[GGA-PBEsol] CoZn6Pd (space group P4/mmm), at 10 GPa: mean atomic volume = 12 Å^3/atom
[HSE] CaLaNi₂Pb₂ (space group P-3m1, No. 164): mean atomic volume = 23 Å^3/atom
[r²SCAN] Ba₂CuCd₄Al₃ (space group P-4m2, No. 115): mean atomic volume = 25 Å^3/atom
[HSE] Ba₂CoCuN (space group P4/mmm, No. 123): mean atomic volume = 23 Å^3/atom
[GGA-PBEsol] TiPdAu (space group I4mm), -3% uniaxial strain along [110]: mean atomic volume = 15 Å^3/atom
[MACE-MPA-0 (machine-learned potential)] Ir₂Si (space group Fm-3m, No. 225): mean atomic volume = 15 Å^3/atom
[GGA-PBEsol] silicon(IV) oxide (space group C2/m, No. 12): E_form = -2.8 eV/atom [lab value: SiO2 (alpha quartz, P3121): formation enthalpy -910.7 kJ/mol (single crystal, 298.15 K)]
[LDA] AlZr₄In₅ (space group P4/mmm, No. 123): theoretical energy band gap = 0.0 eV
[r²SCAN] TiSiO4 (space group P21): mean atomic volume = 17 Å^3/atom
[WC] RbMgLiTe2 (space group I-4m2): hole conductivity effective mass (directional harmonic mean) = 0.756 m0
[LDA] BaCaSnBiO6 (space group F-43m): DOS near E_F (about ±0.2 eV) = 0.107 states/eV per atom
[GGA-PBEsol] L21 InMnAu₂: DOS near E_F (about ±0.2 eV) = 0.409 states/eV per atom, mean Fermi velocity ⟨v_F⟩ = 8.121 10⁵ m/s, spin polarisation of the electronic states near the Fermi level = -29.12 %, max. atomic spin moment m_s = 3.828 μB
[GGA-PBEsol] nickel monogermanide (space group C2/m, No. 12), under biaxial strain of +0.5% in the (001) plane: mean atomic volume = 13 Å^3/atom [lab value: unstrained NiGe (Pnma): volume 13.40 Å³/atom (diffraction)]
[r²SCAN] Hf₄Mo₃ (space group R-3m, No. 166): mass per unit volume = 12.64 g cm⁻³, average nearest-neighbour interatomic distance = 2.817 Å, a-axis length = 4.625 Å, c lattice constant = 21.32 Å, avg. NN distance at the Hf site (8 neighbors) = 2.914 Å
[r²SCAN] InAl3Sb3As (space group P3m1): mass per unit volume = 4.532 g cm⁻³, average nearest-neighbour interatomic distance = 2.621 Å, a-axis length = 4.334 Å, c lattice constant = 14.33 Å, avg. NN distance at the Sb site (4 neighbors) = 2.701 Å
[r²SCAN] Si₇Ge₂Sn₅ (space group R3m, No. 160), at 3 gigapascals: volumetric strain = -3.982 %
[LDA+SOC] 1T-tungsten(IV) sulfide: DOS near E_F (about ±0.2 eV) = 0.406 states/eV per atom
[HSE] CaMgPH (space group R-3m, No. 166), under biaxial strain of -1% in the (0001) plane: a-axis length = 4.154 Å, c lattice constant = 29.37 Å, mass per unit volume = 2.188 g cm⁻³, average nearest-neighbour interatomic distance = 2.255 Å, shortest P nearest-neighbour distance = 2.495 Å, longest P bond length in the first coordination shell = 2.495 Å
[r2SCAN+D3(BJ)] elemental sulfur (space group P3₂21, No. 154), under uniaxial strain of +1.5% in the [0001] direction: mean atomic volume = 24 Å^3/atom [lab value: unstrained S (Fddd): volume 26.15 Å³/atom (293 K, diffraction)]
[r2SCAN+D3(BJ)] CH4 (space group I-43m) (remark: doubtful: two programs disagree under rVV10): mean atomic volume = 9 Å^3/atom
[GGA-PBEsol] TlScF₆ (space group R-3, No. 148): E_form = -2.9 eV/atom
[HSE] Li8Sn (space group I4/mmm): theoretical energy band gap = 0.0 eV
[B1WC] MgZn3SeTe3 (space group R3m): theoretical energy band gap = 2.3 eV
[HSE] Co₃In₂B₂ (space group Cmmm, No. 65): theoretical energy band gap = 0.0 eV